Computed values

A P–Mg defect pair (PSi–MgSi) in β-Si3N4 was studied in HSE (remark: some electrons of P_Si(-3) may be the host's own), where its complex binding energy (Fermi level at the conduction band minimum, energy cost of separating the pair) equals -1.94 eV.

Cu(OH)Cl (P21/c) was studied in r²SCAN+rVV10, where its volume equals 13 Å^3/atom. In the lab, it shows a volume of 12.85 Å³/atom (diffraction).

Within r²SCAN+rVV10, the (001) Bi2MnCa surface (P4/nmm) (terminated by half a plane of Bi over Ca) is found to have a WF of 4.5 eV.

An O–B defect pair (OAs–BGa) in cubic GaAs was studied in HSE (remark: B_Ga–O_As(-3) has rearranged away from the named sites; the host may rearrange around O_As(-1)), where its complex binding energy (Fermi level at the conduction band minimum, energy cost of separating the pair) equals 1.08 eV.

the (112) CuAu-ordered InCuS2 surface (terminated by S over CuIn) was studied in r²SCAN, where its mean tensile surface stress (τ11 + τ22)/2 equals 0.1 N/m.

the (011) Ag2Ca surface (Imma) (terminated by CaAg over Ag) was studied in r²SCAN, where its WF equals 3.0 eV.

Within r²SCAN, the (100) surface of Mn2VGa (Fm-3m) (ending in VGa over 2 Mn) is found to have a WF of 3.7 eV.

The Li interstitial (Li_{i}) in gamma-orthorhombic B was studied in r²SCAN with HSE06 band edges, where its (+1/0) thermodynamic transition level above the valence band edge equals 2.17 eV and its (+1/0) thermodynamic transition level below the conduction band edge equals 0.04 eV.